Calculated properties

CdI2-type tin(IV) selenide
functional: PBE+D3(BJ)
lattice constant a: 3.841 Å
lattice constant c: 6.002 Å
density: 5.990 g/cm³
mean distance to the nearest neighbour: 2.732 Å
measured: a = 3.811 Å (CdI2 type (C6)), density = 6.01 g/cm³ (trigonal)

Hg2AsI in R3m, -0.8% biaxial strain in the (0001) plane
functional: GGA-PBEsol
lattice constant a: 4.465 Å
lattice constant c: 22.97 Å
density: 7.575 g/cm³
mean distance to the nearest neighbour: 2.669 Å
shortest distance from As to its first shell of neighbours: 2.532 Å
longest distance from As to its first shell of neighbours: 2.581 Å

Ga2 Mn1 O6 Si1 in P-6m2, P = 6 GPa
functional: GGA-PBEsol
lattice constant a: 3.125 Å
lattice constant c: 11.86 Å
density: 5.275 g/cm³
mean distance to the nearest neighbour: 1.834 Å
shortest distance from Si to its first shell of neighbours: 1.704 Å
longest distance from Si to its first shell of neighbours: 1.804 Å

Mg1 O4 Zn3 in P3m1, -2.4% isotropic strain within the (0001) plane
functional: GGA-PBEsol
lattice constant a: 3.173 Å
lattice constant c: 21.23 Å
density: 5.103 g/cm³
mean distance to the nearest neighbour: 1.957 Å
shortest distance from O to its first shell of neighbours: 1.941 Å
longest distance from O to its first shell of neighbours: 1.970 Å

lutetium tantalate in P2/c, -1.5% strain applied along the [100] axis
functional: GGA-PBE
remark: doubtful: this method may have relaxed the cell to another structure than the given one
lattice constant a: 4.931 Å
lattice constant b: 5.807 Å
lattice constant c: 5.274 Å
density: 9.246 g/cm³
mean distance to the nearest neighbour: 1.981 Å
shortest distance from O to its first shell of neighbours: 1.901 Å
measured: LuTaO4 (M'-type fergusonite, P2/a, P2/c): a = 5.237, b = 5.424, c = 5.058 Å (ceramic, P2/a setting, powder XRD, on the paper's own axes); unstrained LuTaO4 (phase not stated): density = 9.75 g/cm³

C2 Ge2 Si3 Sn1 in Cm, +1% strain applied along the [001] axis
functional: GGA-PBEsol
lattice constant a: 11.88 Å
lattice constant b: 3.563 Å
lattice constant c: 6.376 Å
density: 4.633 g/cm³
mean distance to the nearest neighbour: 2.070 Å
shortest distance from C to its first shell of neighbours: 1.876 Å

Ge1 O8 Si1 Sn2 in P2/m, -1% isotropic strain within the (001) plane
functional: GGA-PBEsol
lattice constant a: 4.499 Å
lattice constant b: 2.979 Å
lattice constant c: 9.215 Å
density: 6.268 g/cm³
mean distance to the nearest neighbour: 1.879 Å
shortest distance from Ge to its first shell of neighbours: 1.891 Å

Ge1 N2 O1 Si1 in Cm
functional: GGA-PBE
lattice constant a: 5.676 Å
lattice constant b: 9.167 Å
lattice constant c: 5.036 Å
density: 3.669 g/cm³
mean distance to the nearest neighbour: 1.722 Å
β of the conventional cell: 90.52 °

CuPt-ordered Ga2PAs in R3m, -1% isotropic strain within the (0001) plane
functional: GGA-PBEsol
lattice constant a: 3.883 Å
lattice constant c: 19.31 Å
density: 4.847 g/cm³
mean distance to the nearest neighbour: 2.370 Å
shortest distance from Ga to its first shell of neighbours: 2.352 Å
longest distance from Ga to its first shell of neighbours: 2.446 Å

Ge1 O4 Zn3 in R3m, +1% isotropic strain within the (0001) plane
functional: r²SCAN+rVV10
lattice constant a: 3.323 Å
lattice constant c: 30.62 Å
density: 5.660 g/cm³
mean distance to the nearest neighbour: 1.970 Å
shortest distance from Ge to its first shell of neighbours: 1.947 Å
longest distance from Ge to its first shell of neighbours: 1.992 Å

Mo1 O4 W1 in Cm
functional: PBE+D3(BJ)
lattice constant a: 10.09 Å
lattice constant b: 2.824 Å
lattice constant c: 4.892 Å
density: 8.296 g/cm³
mean distance to the nearest neighbour: 2.035 Å
β of the conventional cell: 99.32 °

AlB7P8 in P-6m2
functional: PBE+D3(BJ)
lattice constant a: 6.590 Å
lattice constant c: 6.836 Å
density: 2.263 g/cm³
mean distance to the nearest neighbour: 1.882 Å
shortest distance from B to its first shell of neighbours: 1.816 Å
longest distance from B to its first shell of neighbours: 1.904 Å

hexagonal Co2Ge in P63/mmc, at 4.5 GPa
functional: r²SCAN
lattice constant a: 3.935 Å
lattice constant c: 4.904 Å
density: 9.622 g/cm³
mean distance to the nearest neighbour: 2.332 Å
mean distance from the Co site to its first shell of neighbours: 2.524 Å
measured: Co2Ge (NiAs type, P63/mmc) at ambient pressure: a = 3.93, c = 5 Å (composition may deviate from nominal); Co2Ge (hexagonal, P63/mmc) at ambient pressure: density = 8.91 g/cm³

HfNb4C5 in R-3m, +2.4% biaxial strain in the (0001) plane
functional: GGA-PBE
lattice constant a: 3.270 Å
lattice constant c: 38.47 Å
density: 8.533 g/cm³
mean distance to the nearest neighbour: 2.273 Å
shortest distance from Nb to its first shell of neighbours: 2.254 Å
longest distance from Nb to its first shell of neighbours: 2.293 Å

Cd1 Hg3 Se1 Te4 Zn1 in Cm
functional: GGA-PBE
lattice constant a: 23.75 Å
lattice constant b: 4.573 Å
lattice constant c: 6.479 Å
density: 6.712 g/cm³
mean distance to the nearest neighbour: 2.735 Å
β of the conventional cell: 105.8 °

Ca1 Cu1 P1 in P63/mmc
functional: r²SCAN
lattice constant a: 4.014 Å
lattice constant c: 7.901 Å
density: 4.054 g/cm³
mean distance to the nearest neighbour: 2.560 Å
shortest distance from Ca to its first shell of neighbours: 3.045 Å
longest distance from Ca to its first shell of neighbours: 3.045 Å
measured: a = 4.055 Å (X-ray diffraction)

Au1 Ni1 Sn8 in C222, -1.2% isotropic strain within the (100) plane
functional: GGA-PBEsol
lattice constant a: 6.457 Å
lattice constant b: 11.29 Å
lattice constant c: 6.351 Å
density: 8.646 g/cm³
mean distance to the nearest neighbour: 2.702 Å
shortest distance from Ni to its first shell of neighbours: 2.678 Å

Mg2 S4 Sn1 in Pnma
functional: GGA-PBE
lattice constant a: 13.10 Å
lattice constant b: 7.594 Å
lattice constant c: 6.269 Å
density: 3.148 g/cm³
mean distance to the nearest neighbour: 2.456 Å
shortest distance from Sn to its first shell of neighbours: 2.389 Å
measured: a = 12.967, b = 7.511, c = 6.226 Å (single crystal, 296 K, single-crystal X-ray diffraction, on the paper's own axes), density = 3.237 g/cm³ (orthorhombic, single crystal, calculated from X-ray cell)

BeZnSe2 in P3m1
functional: GGA-PBE
lattice constant a: 3.849 Å
lattice constant c: 6.374 Å
density: 4.718 g/cm³
mean distance to the nearest neighbour: 2.309 Å
shortest distance from Se to its first shell of neighbours: 2.240 Å
longest distance from Se to its first shell of neighbours: 2.466 Å

Al2 B3 Ga1 N6 in Amm2, P = 3 GPa
functional: PBE+D3(BJ)
lattice constant a: 5.851 Å
lattice constant b: 2.888 Å
lattice constant c: 14.99 Å
density: 3.150 g/cm³
mean distance to the nearest neighbour: 1.661 Å
shortest distance from B to its first shell of neighbours: 1.663 Å

Bi1 In5 Sb4 in R3m, +1.6% isotropic strain within the (0001) plane
functional: GGA-PBEsol
lattice constant a: 4.718 Å
lattice constant c: 56.16 Å
density: 5.845 g/cm³
mean distance to the nearest neighbour: 2.840 Å
shortest distance from In to its first shell of neighbours: 2.829 Å
longest distance from In to its first shell of neighbours: 2.903 Å

C1 N2 Ti3 in P-3m1, +1.6% isotropic strain within the (0001) plane
functional: GGA-PBE
lattice constant a: 3.074 Å
lattice constant c: 7.341 Å
density: 5.077 g/cm³
mean distance to the nearest neighbour: 2.143 Å
shortest distance from Ti to its first shell of neighbours: 2.138 Å
longest distance from Ti to its first shell of neighbours: 2.181 Å

Ge1 Mg2 N4 Si1 in Pc, +1.6% strain applied along the [100] axis
functional: GGA-PBEsol
lattice constant a: 5.166 Å
lattice constant b: 6.518 Å
lattice constant c: 5.371 Å
density: 3.771 g/cm³
mean distance to the nearest neighbour: 1.863 Å
shortest distance from N to its first shell of neighbours: 1.753 Å

Ge1 O4 Si1 in Cmmm, +2% strain applied along the [100] axis
functional: GGA-PBE
lattice constant a: 6.249 Å
lattice constant b: 6.219 Å
lattice constant c: 2.782 Å
density: 5.061 g/cm³
mean distance to the nearest neighbour: 1.834 Å
shortest distance from O to its first shell of neighbours: 1.800 Å

Ta2Nb4C3 in P-3m1
functional: GGA-PBE
lattice constant a: 3.131 Å
lattice constant c: 14.95 Å
density: 10.07 g/cm³
mean distance to the nearest neighbour: 2.196 Å

Ga1 Nb9 Ni4 in I4/mcm
functional: GGA-PBE
lattice constant a: 13.26 Å
lattice constant c: 5.054 Å

open-framework Si (Si24) in Cmcm
functional: GGA-PBEsol
lattice constant a: 3.825 Å
lattice constant b: 10.70 Å
lattice constant c: 12.65 Å
density: 2.163 g/cm³
mean distance to the nearest neighbour: 2.339 Å
shortest distance from Si to another atom: 2.335 Å
measured: a = 3.815, b = 10.684, c = 12.628 Å (single crystal, 100 K, single-crystal X-ray diffraction, on the paper's own axes), density = 2.163 g/cm³ (Si24)

C2 Hf3 in P63/mmc, P = 3 GPa
functional: r²SCAN
lattice constant a: 3.248 Å
lattice constant c: 16.18 Å
density: 12.56 g/cm³
mean distance to the nearest neighbour: 2.227 Å
shortest distance from Hf to its first shell of neighbours: 2.202 Å
longest distance from Hf to its first shell of neighbours: 2.329 Å

tetragonal hafnium dioxide, -2% isotropic strain within the (110) plane
functional: GGA-PBE
lattice constant a: 3.567 Å
lattice constant c: 5.124 Å
density: 10.72 g/cm³
mean distance to the nearest neighbour: 2.063 Å
shortest distance from Hf to its first shell of neighbours: 2.063 Å
longest distance from Hf to its first shell of neighbours: 2.063 Å
measured: unstrained HfO2 (tetragonal, P42/nmc): density = 10.01 g/cm³ (high-temperature phase)

Ca2 O3 Zn1 in Immm, +2.4% isotropic strain within the (001) plane
functional: GGA-PBE
lattice constant a: 3.373 Å
lattice constant b: 4.874 Å
lattice constant c: 9.674 Å
density: 4.042 g/cm³
mean distance to the nearest neighbour: 2.287 Å
shortest distance from O to its first shell of neighbours: 2.253 Å

Al1 La1 Si1 in I41md, -1% isotropic strain within the (001) plane
functional: GGA-PBE
lattice constant a: 4.281 Å
lattice constant c: 14.78 Å
density: 4.758 g/cm³
mean distance to the nearest neighbour: 2.721 Å
shortest distance from Al to its first shell of neighbours: 2.452 Å
longest distance from Al to its first shell of neighbours: 2.475 Å
measured: unstrained Al1 La1 Si1 (body-centered tetragonal, LaPtGe-type, I41md): a = 4.308, c = 14.662 Å (powder x-ray diffraction)

In5BN4P2 in P3m1, -1% biaxial strain in the (0001) plane
functional: GGA-PBEsol
lattice constant a: 3.510 Å
lattice constant c: 18.14 Å
density: 6.030 g/cm³
mean distance to the nearest neighbour: 2.069 Å
shortest distance from N to its first shell of neighbours: 1.544 Å
longest distance from N to its first shell of neighbours: 2.174 Å